First-principles data

Cu2TeSe (P-6m2), -3% biaxial strain in the (0001) plane, other dimensions held
functional: DFT-PBE
min. optical phonon freq. at Γ (imag. as negative): 101.4 cm⁻¹

SiSn (P6_3mc), uniaxially strained by +2% along [1-100], zero transverse strain
functional: DFT-PBEsol
min. optical phonon freq. at Γ (imag. as negative): 46.02 cm⁻¹

2H-WSe2 (P63/mmc), +2% uniaxial strain along [1-100]
functional: DFT-r2SCAN
calculated Eg: 0.96 eV
measured: unstrained WSe2 (P63/mmc): band gap = 1.2 eV (indirect)

body-centered cubic Al
functional: DFT (LDA)
mean atomic volume: 16.2 Å³ per atom
measured: Al (Fm-3m): volume = 16.41 Å³/atom (diffraction)

Bi2TaSbO8 (Cm)
functional: DFT-PBE
remark: doubtful
harmonic average of the effective mass of holes over crystal directions: 1.588 m0

TiWO5 (Pmc2_1)
functional: DFT-PBE
me*: 1.01 m0

Li2TaNbO6 (R-3), P = 8 GPa
functional: DFT-PBEsol
a-axis length: 5.071 Å
lattice parameter c: 13.56 Å
density ρ: 6.328 g/cc
average nearest-neighbor distance: 1.930 Å
min. Ta–1NN distance: 1.967 Å
distance from tantalum to the furthest atom in its first coordination sphere: 1.967 Å

K2PtCl6-type Rb2ZrCl6
functional: DFT-r2SCAN
bulk modulus: 15 GPa